Simulation summary

With GGA-PBEsol, we obtain for AgAlCuFeS4 in I-4, no. 82 (SL with (m, n) = (1, 1)) (remark: not the ground state) a net moment of 0.6 μB/atom. With r2SCAN-L, we obtain for yttrium carbide (Y5C) in R-3m, no. 166 a density of states within about 0.4 eV of the Fermi level of 1.244 states/eV per atom. With r2SCAN+D3(BJ), we obtain for intermetallic Sr2AgMg in P21/m, no. 11 a volume of 35 Å³/atom. Calculations on cerium sulfide (CeS2) in Fm-3m, no. 225 with r²SCAN yield a median energy of the optical transitions of 2.430 eV. With r²SCAN, we obtain for cerium silver gold germanide (Ce2AgAuGe2) in P3m1, no. 156 (SL with (m, n) = (1, 1)) a net moment of 0.3 μB/atom. With PET-OMat-S (machine-learned potential), we obtain for CsPRbSbZn2 in P3m1, no. 156 (SL with (m, n) = (1, 1)) a shear modulus (Hill average) of 18.61 GPa, a Young's modulus (Hill average) of 45.37 GPa, a highest zone-centre vibration of the computed cell of 233.9 cm⁻¹, a Poisson's ratio (Hill average) of 0.219, a longitudinal speed of sound in a polycrystal of 3.472 km/s and a transverse speed of sound in a polycrystal of 2.082 km/s. With HSE06+D3(BJ), we obtain for hafnium titanium bromide (HfTiBr6) in P-31m, no. 162 (remark: doubtful) a net moment of 0.0 μB/atom. With GGA-PBEsol, we obtain for nickel germanide (NiGe2) in Pnnm, no. 58 a volume of 15 Å³/atom. Calculations on CoGeSi in P4/nbm, no. 125 (SL with (m, n) = (2, 2)) with mBEEF (remark: doubtful: it includes the strain energy of another functional's geometry) yield an energy of formation of -0.2 eV/atom. Calculations on intermetallic Ti2AgAu in Pmm2, no. 25 (SL with (m, n) = (3, 3)) with MACE-MPA-0 (machine-learned potential) yield a volume of 17 Å³/atom. Calculations on chalcopyrite CuGaS2 in I-42d, no. 122 with GGA-PBEsol yield a volume of 18 Å³/atom. In the lab, it shows a volume of 18.72 Å³/atom (diffraction). With GGA-PBEsol, we obtain for Mg4ZnSiAl4 in Pmma (2 + 2 superlattice) a volume of 18 Å³/atom. With GGA-PBEsol, we obtain for Cs2Al2BiAsH2 in P3m1 (1 + 1 superlattice) a shear modulus (Hill average) of 15.74 GPa, a Young's modulus (Hill average) of 39.92 GPa, an elastic constant C11 of 63.37 GPa, an elastic constant C12 of 23.39 GPa, an elastic constant C13 of 15.07 GPa and an elastic constant C33 of 36.70 GPa. With PET-OMat-S (machine-learned potential), we obtain for intermetallic NbTiWCo in P4mm, no. 99 an elastic constant C44 of 45.32 GPa, a highest zone-centre vibration of the computed cell of 293.6 cm⁻¹, a Poisson's ratio (Hill average) of 0.359, a longitudinal speed of sound in a polycrystal of 4.992 km/s, a transverse speed of sound in a polycrystal of 2.339 km/s and an elastic Debye temperature of 315.8 K. Calculations on CsRbMgCdSb2 in Pmm2 (1 + 1 superlattice) with PET-OMAD-S (machine-learned potential) yield an elastic Debye temperature of 153.9 K. Calculations on NOY8 in C2, no. 5 (SL with (m, n) = (1, 1)) with vdW-DF-cx (remark: doubtful: it includes the strain energy of another functional's geometry) yield an energy of formation of -0.9 eV/atom. With MACE-MPA-0 (machine-learned potential), we obtain for intermetallic Zr8FeNiCo2 in P422, no. 89 (SL with (m, n) = (1, 1)) an energy of formation of -0.3 eV/atom. With GGA-PBEsol, we obtain for intermetallic V3Mo3Sn2 in R32, no. 155 (SL with (m, n) = (1, 1)) a transverse speed of sound in a polycrystal of 3.286 km/s and an elastic Debye temperature of 439.1 K. With GGA-PBEsol, we obtain for AuCaCoGeSi in Imm2, no. 44 (SL with (m, n) = (1, 1)) an energy of formation of -0.5 eV/atom. With RPA@r2SCAN, we obtain for vanadium antimonide (VSb) in P6/mmm, no. 191 an energy of formation of -0.2 eV/atom. Calculations on FrCsPtH2 in P4/nmm (4 + 4 superlattice) with HSE yield an energy of formation of -0.3 eV/atom. With LDA, we obtain for TaPt3 in P-6m2 a density of states within about 0.4 eV of the Fermi level of 0.702 states/eV per atom. With r²SCAN, we obtain for iridium rhodium germanide (IrRhGe2) in Pmc21, no. 26 (SL with (m, n) = (1, 1)) a volume of 15 Å³/atom. Calculations on intermetallic NbNi2 in Immm, no. 71 with r²SCAN yield a volume of 13 Å³/atom. With AM05, we obtain for intermetallic TaNbCo4 in F-43m, no. 216 (SL with (m, n) = (1, 1)) a density of states within about 0.4 eV of the Fermi level of 1.457 states/eV per atom. With MACE-MPA-0+D3(BJ) (machine-learned potential), we obtain for wurtzite GaP in P63mc, no. 186 a volume of 20 Å³/atom. In experiments on GaP (F-43m), the volume is 20.24 Å³/atom (diffraction). Calculations on barium tantalum oxide (BaTaO3) in Pm-3m, no. 221 with HSE (remark: doubtful: it includes the strain energy of another functional's geometry) yield an energy of formation of -3.0 eV/atom. Calculations on intermetallic W2IrCo in P4/mmm, no. 123 with TASK yield a calculated band gap of 0.0 eV. Calculations on K6OS2 in P-3m1 with AM05 yield a calculated band gap of 1.9 eV. With PET-OMat-S (machine-learned potential), we obtain for intermetallic HfTiRhAu3 in P4mm, no. 99 (SL with (m, n) = (2, 2)) an energy of formation of -0.6 eV/atom. Calculations on SSeSn in I212121, no. 24 (SL with (m, n) = (1, 1)) with PBEsol+D3(BJ) yield a mean electron mass of 0.30 m_e. With PBEsol+DMFT, we obtain for intermetallic NbPd2 in Immm, no. 71 a largest lasting moment of a d shell in the paramagnet of 0.110 μB, a largest instantaneous moment of a d shell of 1.764 μB and a mass enhancement of the quasiparticles of 1.116.